Q: What does DD-RSH-CAM give for Y2ScInN4 (space group Pmm2)?
A: The computed widest gap near the Fermi level is 1.770 eV and the computed gap between filled and empty levels is 1.770 eV.

Task: estimate the HSE06+D3 result for a Tl atom occupying an In lattice site (Tl_In) (site 1 of 4) in InGaTe2 (space group P3m1) (25% Tl doping).
Answer: computed widest gap near the Fermi level 0.717 eV and computed gap between filled and empty levels 0.717 eV

Q: What does HSE06 give for a Cd atom occupying a Nb lattice site (Cd_Nb) in lithium niobite (space group P63/mmc) (on 1 of 8 sublattice sites) (remark: doubtful)?
A: The computed widest gap near the Fermi level is 0.203 eV and the net spin moment of the cell is 3 μB.

Task: estimate the LDA result for a Ge atom occupying a B lattice site (Ge_B) (site 1 of 6) in B8N3P4As (space group Pmm2) (on 1 of 32 sublattice sites) (remark: doubtful).
Answer: computed widest gap near the Fermi level 0.417 eV

Task: estimate the DD-PBE0 result for a neutral Se vacancy (V_Se) (site 3 of 4) in HgZn3Se4 (space group P3m1) (32-atom host supercell).
Answer: computed widest gap near the Fermi level 1.457 eV and computed gap between filled and empty levels 1.457 eV

Q: What does GW (G₀W₀@r2SCAN) give for neutral interstitial C (C_i) in silicon dioxide (space group P1) (24-atom host supercell) (remark: doubtful)?
A: The computed widest gap near the Fermi level is 5.669 eV.
Experimentally, undoped SiO2 (quartz, P3121) has a band gap of 9.0 eV (approximate).

Q: What does rVV10 give for a neutral Ga interstitial in InGa3S4 (space group R3m) (32-atom cell)?
A: The computed widest gap near the Fermi level is 0.835 eV and the computed gap between filled and empty levels is 0.000 eV.

Q: What does PBEsol give for Sc2InN3 (space group P2/m)?
A: The computed widest gap near the Fermi level is 0.760 eV and the computed gap between filled and empty levels is 0.760 eV.

Q: What does DSH give for a Li atom occupying a Na lattice site (Li_Na) in sodium hexafluorobismuthate (space group R-3) (on 1 of 4 sublattice sites) (remark: doubtful)?
A: The computed widest gap near the Fermi level is 9.221 eV.

Task: estimate the PBEsol result for an O atom occupying a F lattice site (O_F) in AgTlGeF6 (space group P312) (5.56% O doping).
Answer: computed widest gap near the Fermi level 2.523 eV and computed gap between filled and empty levels 0.409 eV

Task: estimate the RS-DDH result for a Cr atom occupying a Ta lattice site (Cr_Ta) in thoreaulite (Ta2SnO6) (on 1 of 8 sublattice sites).
Answer: computed widest gap near the Fermi level 1.223 eV, computed gap between filled and empty levels 0.633 eV, net spin moment of the cell 1 μB and largest spin moment on one atom 1.950 μB

Q: What does evGW0@PBEsol give for beta-aluminium titanate?
A: The computed widest gap near the Fermi level is 6.377 eV and the computed gap between filled and empty levels is 6.377 eV.

Task: estimate the HSE06 result for Rb2MnF5 (space group P4/mmm).
Answer: computed widest gap near the Fermi level 4.133 eV, computed gap between filled and empty levels 4.133 eV and largest spin moment on one atom 3.463 μB
Experimentally, it has an ordered moment of 3.3 μB (for Mn, give or take 0.1, by neutron diffraction, on a powder).

Task: estimate the PBEsol result for a Ta atom occupying a Lu lattice site (Ta_Lu) in beta-lutetium pyrosilicate (12.5% Ta doping).
Answer: computed widest gap near the Fermi level 4.077 eV and computed gap between filled and empty levels 0.116 eV
In the lab, undoped Lu2Si2O7 (C2/m) shows an optical gap of 7.15 eV (10 K, exciton peak in synchrotron VUV luminescence excitation).

Q: What does HISS give for a vanadium atom occupying a Nb lattice site in wolframite-type scandium niobate (on 1 of 8 sublattice sites)?
A: The computed widest gap near the Fermi level is 4.836 eV and the computed gap between filled and empty levels is 4.836 eV.
Experiment gives undoped ScNbO4 (monoclinic wolframite-type, P2/c) a band gap of 4.8 eV (powder, UV-vis diffuse reflectance).

Q: What does HSE06 give for a Ge atom occupying an Al lattice site (Ge_Al) (site 1 of 3) in Ga2Al3N5 (space group R3m) (on 1 of 21 sublattice sites)?
A: The computed widest gap near the Fermi level is 3.999 eV and the computed gap between filled and empty levels is 0.000 eV.
When Ga2Al3N5 (alloy, P63mc) is measured, the band gap is 5.0 eV (film, 10 K, band-edge photoluminescence peak).

Q: What does SCAN+rVV10 give for Pb5Se2Te3 (space group Fmmm)?
A: The computed widest gap near the Fermi level is 0.623 eV and the computed gap between filled and empty levels is 0.623 eV.

Task: estimate the DD-r2SCANH result for a Sn atom occupying a Zr lattice site (Sn_Zr) in polar orthorhombic zirconium dioxide (on 1 of 8 sublattice sites).
Answer: computed widest gap near the Fermi level 6.176 eV and computed gap between filled and empty levels 6.176 eV
As measured, undoped ZrO2 (phase not stated) has a band gap of 5.8 eV.

Q: What does PBEsol give for a Br atom occupying a Te lattice site (Br_Te) in Cs3RbTe2 (space group P-4m2) (on 1 of 8 sublattice sites)?
A: The computed widest gap near the Fermi level is 1.540 eV and the computed gap between filled and empty levels is 0.000 eV.

Task: estimate the GFN1-xTB (tight binding) result for B substituting for Si (site 11 of 11) in Ge5Si11 (space group Cm) (1 in 22).
Answer: computed widest gap near the Fermi level 0.325 eV and computed gap between filled and empty levels 0.000 eV

Q: What does DD-r2SCANH give for Ta2NbVO10 (space group Amm2)?
A: The computed widest gap near the Fermi level is 4.395 eV and the computed gap between filled and empty levels is 4.395 eV.

Task: estimate the HSE06 result for a Hf atom occupying a Sc lattice site (Hf_Sc) in thortveitite-type scandium pyrogermanate (on 1 of 6 sublattice sites).
Answer: computed widest gap near the Fermi level 6.074 eV and computed gap between filled and empty levels 0.000 eV

Task: estimate the HSE06 result for a Pt atom occupying an Ag lattice site (Pt_Ag) in Ag3NO3Se (space group R3c) (on 1 of 12 sublattice sites).
Answer: computed widest gap near the Fermi level 1.193 eV and computed gap between filled and empty levels 0.000 eV

Q: What does DSH give for GaAlPAs (space group P3m1)?
A: The computed widest gap near the Fermi level is 2.192 eV and the computed gap between filled and empty levels is 2.192 eV.

Task: estimate the HSE06 result for SnGe5Se3Te3 (space group Cm).
Answer: computed widest gap near the Fermi level 0.698 eV and computed gap between filled and empty levels 0.698 eV

Task: estimate the HSE06 result for a P atom occupying an Al lattice site (P_Al) in silver aluminium telluride (space group I-42d) (on 1 of 8 sublattice sites).
Answer: computed widest gap near the Fermi level 1.326 eV and computed gap between filled and empty levels 1.326 eV
In experiments on undoped AgAlTe2 (I-42d), the band gap is 2.3 eV.

Q: What does LDA give for a neutral Se vacancy (V_Se) (site 4 of 5) in Cd5ZnSe5Te (space group Pmm2) (24-atom host supercell)?
A: The computed widest gap near the Fermi level is 0.699 eV and the computed gap between filled and empty levels is 0.699 eV.

Task: estimate the r2SCAN50 result for a Cu atom occupying a Ni lattice site (Cu_Ni) in gamma-nickel(II) orthosilicate (on 1 of 8 sublattice sites).
Answer: computed widest gap near the Fermi level 8.756 eV, computed gap between filled and empty levels 8.756 eV, net spin moment of the cell 15 μB and largest spin moment on one atom 1.808 μB

Q: What does r2SCAN+rVV10 give for an In atom occupying a Tl lattice site (In_Tl) in Na2AgTlF6 (space group R3) (on 1 of 4 sublattice sites)?
A: The computed widest gap near the Fermi level is 1.376 eV and the computed gap between filled and empty levels is 1.376 eV.

Q: What does HISS give for Sr2LaTaO6 (space group P21/c)?
A: The computed widest gap near the Fermi level is 6.117 eV and the computed gap between filled and empty levels is 6.117 eV.

Q: What does r2SCAN50 give for a neutral La vacancy (V_La) in double perovskite LiLa2MoO6 (40-atom host supercell) (remark: doubtful)?
A: The computed widest gap near the Fermi level is 5.181 eV.

Q: What does HSE03 give for CaV2O5 (space group Pmmn) (remark: not the ground state; doubtful)?
A: The computed widest gap near the Fermi level is 2.783 eV.